formula, space group, case, method, remark, result, experimental value
Ta3Nb2Ir, Cmmm, 193Ir Mössbauer spectrum, r²SCAN, -, iridium quadrupole splitting Δ -2.31 mm/s; main component V_zz of the EFG tensor at Ir -14.9 ×10²¹ V/m²; Ir quadrupolar asymmetry parameter η_Q 0.14, -
Cu2ZnSnS4, I-42m, Zn on Sn's site, HSE, further charges may be stable, transition level ε(-/2-) measured from the VBM 0.56 eV; transition level ε(-/2-) measured down from the CBM 0.60 eV, -
La12MgCo6, Im-3, -, r²SCAN, -, mean spins by Hirshfeld partitioning (Co) 0.81 μB, -
CsKF3, P2_1/m, -, r²SCAN, -, saturation magnetization 0.11 T, -
La4ZnN2, Cmcm, -, r²SCAN, -, net magnetic moment μ 0.00 Bohr magnetons per atom, -
Ba3(VO)2(PO4)4, P-1, "W_{V} defect, Δμ from equilibrium with the host's decomposition products", r2SCAN with HSE06 band edges, further charges may be stable, defect formation energy of the 0 charge state for E_F at the valence band edge 0.11 eV, -
Ba5Bi2O10, Cc, holes, r2SCAN + spin-orbit coupling, "The holes are so heavy that they may hop rather than move in bands, which the calculation assumes", thermopower S with 1e+18 carriers/cm³ at 300 K 765 μV K⁻¹; thermopower S with 1e+19 carriers/cm³ at 300 K 567 μV K⁻¹; thermopower S with 1e+20 carriers/cm³ at 300 K 368 μV K⁻¹; thermopower S with 1e+21 carriers/cm³ at 300 K 165 μV K⁻¹, -
zincblende boron nitride, F-43m, "P_{i} migration, singly positive", r²SCAN, only the highest hops were relaxed with spin polarisation, "barrier to migration along, but not necessarily only along, [1 1 2] 3.90 eV", -
MgVBr4, P2/m, -, r2SCAN + spin-orbit coupling, -, orbital moment μ_L of V for spins parallel to [−0.55 0 1] -0.005 μB; orbital moment μ_L of V for spins parallel to [1 0 0.61] -0.006 μB, -
Zr4Fe2In5, P2/m, -, r²SCAN, -, Curie temp. 249 K; magnetic transition temperature from mean-field theory (MFT) 611 K; paramagnetic Curie–Weiss temperature 611 K; bandwidth of spin-wave excitations 705 meV; spin-wave stiffness coefficient 649 meV Å²; magnetic exchange stiffness (A_ex) 2.1 pJ/m, -
Sr2RhIrO8, P-1, -, r²SCAN, -, Rh quadrupolar asymmetry parameter η_Q 0.29, -
FePd3Au, C2/c, -, r²SCAN, -, main component V_zz of the EFG tensor at Au -9.28 ×10²¹ V/m²; Au quadrupolar asymmetry parameter η_Q 0.48; absolute value of eQV_zz/h at the gold nucleus 123 MHz; highest nuclear quadrupole resonance frequency of gold 63.7 MHz, -
SrAlIrO6, P312, -, HSE, -, largest unsigned sphere-projected magnetic moment among iridium sites 0.75 μB; largest unsigned sphere-projected magnetic moment among oxygen sites 0.22 μB, -
Cu2ZnHfS4, I-42m, -, r²SCAN, -, rms displacement of S along c at 298 K 0.104 Å; root-mean-square displacement of sulfur perpendicular to the c axis at 298 K 0.110 Å, -
FeAl3 (iron trialuminide), Cmcm, -, r2SCAN + spin-orbit coupling, -, Fe orbital magnetic moment (spin quantization axis along c) 0.039 μB; Fe orbital moment for magnetization along the a axis 0.023 μB, -
Li4TiOsO6, C2, -, r²SCAN, -, main component V_zz of the EFG tensor at Os 3.28 ×10²¹ V/m²; Os quadrupolar asymmetry parameter η_Q 0.84, -
LaCoIrP2, I-4m2, 193Ir Mössbauer spectrum, r²SCAN, -, iridium quadrupole splitting Δ 0.47 mm/s; main component V_zz of the EFG tensor at Ir 3.00 ×10²¹ V/m²; Ir quadrupolar asymmetry parameter η_Q 0.15, -
ZrTe2Br2, C2/m, -, r2SCAN+rVV10 shifted to the HSE06 gap, -, direct absorption coefficient at 589 nm 25 per μm, -
full-Heusler Fe2NbGa, -, -, r²SCAN, -, paramagnetic Curie–Weiss temperature -863 K, -
SbO2F, Cc, -, r²SCAN, -, one-dimensional r.m.s. amplitude of vibration of antimony atoms at 0 K 0.029 Å; one-dimensional r.m.s. amplitude of vibration of oxygen atoms at 0 K 0.057 Å; one-dimensional r.m.s. amplitude of vibration of fluorine atoms at 0 K 0.059 Å, -
alpha-GeTe, R3m, -, "rVV10, Reuss's bound, as under hydrostatic pressure", -, bulk modulus 32 GPa, bulk modulus 36.7 GPa (resonant ultrasound spectroscopy at room temperature)
interface between Ca2N and BeTe(110), -, -, r2SCAN with HSE06 band edges, this method failed its lab check, electron injection barrier 0.68 eV; hole injection barrier 1.73 eV, -
VRh4Zn2Ge, P4/mmm, -, r²SCAN, -, ⟨q_Bader⟩(V) 1.24 e; ⟨q_Bader⟩(Rh) -0.64 e; ⟨q_Bader⟩(Zn) 0.45 e; ⟨q_Bader⟩(Ge) 0.43 e, -
CsKHgF6, P3m1, -, r²SCAN, -, main component V_zz of the EFG tensor at Hg 5.16 ×10²¹ V/m²; Hg quadrupolar asymmetry parameter η_Q 0.02; absolute value of eQV_zz/h at the mercury nucleus 48.3 MHz; highest nuclear quadrupole resonance frequency of mercury 24.2 MHz, -